DFT results

RhPtGa2 in P21 by r2SCAN meta-GGA → enthalpy of formation -0.67 eV atom⁻¹
CsBiFeI$_7$ in R3m by GGA-PBE → largest local moment 3.48 μ_B, saturation magnetisation μ_0M_s 0.00 T, lowest energy among non-FM spin configurations, referenced to FM -10 meV per magnetic atom
RbSr4Sb2I3 in R-3m by r2SCAN meta-GGA → enthalpy of formation -1.61 eV atom⁻¹
V$_2$CO in R$\bar{3}$m by GGA-PBE → enthalpy of formation -1.16 eV atom⁻¹
P$_4$S$_{14}$ in P$\bar{1}$ by r²SCAN+D4 → enthalpy of formation -0.12 eV atom⁻¹
TiNiSi in P6$_3$mc by r2SCAN meta-GGA → volume 13.8 Å³/atom; vs expt.: TiNiSi (Pnma): volume 13.19 Å³/atom (diffraction)
Sr$_2$MnRu$_3$Ge$_4$ in C2 by GGA-PBE → largest local moment 2.57 μ_B, saturation magnetisation μ_0M_s 0.00 T, spin polarization ratio at the Fermi energy (absolute value) 0.0 %, lowest energy among non-FM spin configurations, referenced to FM -45 meV per magnetic atom
MnInAlTe$_4$ in I$\bar{4}$ by r2SCAN meta-GGA → enthalpy of formation -0.55 eV atom⁻¹